Calculated properties

Cs2ScInSn3 (space group Pnma)
functional: HSE06
computed least direct gap: 1.24 eV
computed band gap with spin-orbit coupling: 1.21 eV

Ag12CuAu3Te6S2 (space group R32)
functional: r2SCAN+rVV10
volume: 22.1 Å³ per atom

Ba3MoSe5 (space group P-62m)
functional: r2SCAN
density: 5.91 g/cm³
cohesive energy: 4.41 eV/atom
states at Fermi level: 0.004 per eV per atom

Ba3Ru2P4 (space group I4/mmm)
functional: r2SCAN
volume: 28.4 Å³ per atom

Rb2PbCl6 (space group Fm-3m)
functional: HSEsol
volume: 29.7 Å³ per atom
observed: volume = 29.46 Å³/atom (diffraction)

LuVSi (space group P-62m), double counting: fixed, bands: r2scan, kelvin: 600
functional: r2SCAN+DMFT at 600 K with a fixed double counting, paramagnetic
paramagnet's gap by DMFT: 0.0 eV
paramagnet's largest lasting local moment along one axis by DMFT: 0.91 μB
largest instantaneous local moment along one axis by DMFT: 2.16 μB

MnFeO3 (space group Cc)
functional: r2SCAN+U
formation energy: -1.83 eV per atom

Ca2NiAg (space group P2/m)
functional: r2SCAN
volume: 25.7 Å³ per atom